At the rVV10 level, TaWS₃Te (space group P3m1) shows an incompressibility of 55 GPa.
According to LAK, In2B2NSb3 (space group P3m1) (remark: doubtful: it includes the strain energy of another functional's geometry) has a formation energy per atom of 0.24 eV per atom.
At the HSE06 level, ZrNi₂Si₂ (space group I4/mmm) shows a volume per atom of 13.5 Å^3/atom. Measurements on it find a volume of 13.61 Å³/atom (diffraction).
According to r²SCAN, Zr₃GeO₈ (space group I4̄2m) ([001]–[110] shear strain: +2.25%) has an E_strain of 0.498 meV atom⁻¹ and a shear stress σs of 0.657 GPa.
At the PET-OMat-S (machine-learned potential) level, Mg3Zn2O5 (space group C2/m) shows a G_VRH of 90.00 GPa, a VRH Young's modulus of 225.5 GPa, a νH of 0.253, a longitudinal sound speed in the polycrystalline material of 7.549 km/s, a polycrystalline shear wave velocity of 4.343 km/s and a Debye temperature ΘD from the average sound velocity of 669.4 K.
At the PET-OMat-S (machine-learned potential) level, RuSn (space group Pm3̄m) shows a volume per atom of 17.0 Å^3/atom.
According to rev-vdW-DF2, MgTi4SnC2 (space group P-6m2) has an average DOS within approximately ±0.2 eV of the Fermi level of 0.517 states/eV per atom.
According to AM05, Ta₂Nb₂AsBi₃ (space group Pmm2) (remark: doubtful: it includes the strain energy of another functional's geometry) has a formation energy per atom of 0.18 eV per atom.
According to SCAN, ordered Na₀.₅K₀.₅Se₀.₅S₀.₅ (space group P3m1) has a volume per atom of 28.6 Å^3/atom.
According to PBEsol, TiRh2Al3 (space group P4/mmm) (+0.75% biaxial strain in the (001) plane) has a minimum optical phonon frequency ω_min at the Γ point (imaginary modes negative) of 115.3 cm⁻¹.
According to PBEsol0, As₄S₇ (space group P1̄) has a theoretical band gap Eg of 1.37 eV.
According to mBEEF, SnFCl (space group P4/nmm) has a volume per atom of 20.6 Å^3/atom. In experiments on SnFCl (Pnma), the volume is 22.59 Å³/atom (diffraction).
According to PET-OMat-S (machine-learned potential), chalcopyrite CuBSe₂ ((100)-plane biaxial strain: -3%) has an E_strain of 13.68 meV atom⁻¹ and a mean in-plane stress (negative in compression) of -4.293 GPa.
According to PBEsol, Re₂Al (space group I4/mmm) (remark: doubtful) has a mean carrier speed at the Fermi energy of 4.871 10⁵ m/s.
According to PBEsol, Sr₃Ca₃Pt₃Ag₂Au (space group C2) ((100)-plane biaxial strain: +1.2%) has an average DOS within approximately ±0.4 eV of the Fermi level of 0.409 states/eV per atom, an E_strain of 2.276 meV atom⁻¹ and a mean in-plane stress (negative in compression) of 1.165 GPa.
At the PBEsol level, W₂TiMoSi₄ (space group Pm) shows a formation energy per atom of -0.37 eV per atom.
According to rVV10, GaAsSe4 (space group P-42c) has a harmonic average of the effective mass of holes over crystal directions of 0.578 m_e, a G_VRH of 6.00 GPa, a VRH Young's modulus of 16.19 GPa, an elastic constant C11 of 46.78 GPa and an elastic constant C12 of 1.19 GPa.
According to LDA, K₂Tl₃InI₆ (space group C2) has a theoretical minimum direct band gap of 2.345 eV.
According to r²SCAN, Ru₂GeGa (space group P4/mmm) has a density of 10.59 g cm⁻³, a mean NN distance of 2.588 Å, a lattice parameter a of 2.998 Å, a cell length c of 6.011 Å and an avg. NN distance at the Ga site (14 neighbors) of 2.783 Å.
According to PBEsol, Ti₂ZnN MAX phase ((0001)-plane biaxial strain: +2%) has a volume per atom of 13.1 Å^3/atom.
At the r²SCAN level, La₂LuY₃Bi₆ (space group C2/m) shows a density of 8.255 g cm⁻³, a mean NN distance of 3.179 Å, a lattice parameter a of 7.863 Å, a lattice constant b of 13.62 Å, a cell length c of 7.867 Å and a β (conventional cell) of 109.5 degrees.
According to HSE06, LuTaO₄ (space group I4₁/a) has a theoretical minimum direct band gap of 6.156 eV and a harmonic average of the effective mass of holes over crystal directions of 1.931 m_e.
At the evGW0@PBEsol level, SrSnO₃ (space group R3̄) shows a theoretical band gap Eg of 4.87 eV. Experimentally, SrSnO3 (Pnma) has an optical gap of 3.88 eV (298 K, direct allowed, undoped sample, UV-visible absorption).
According to HSE06+D3, ordered BeBr₁.₅I₀.₂₅Cl₀.₂₅ (space group P1) has a volume per atom of 29.5 Å^3/atom.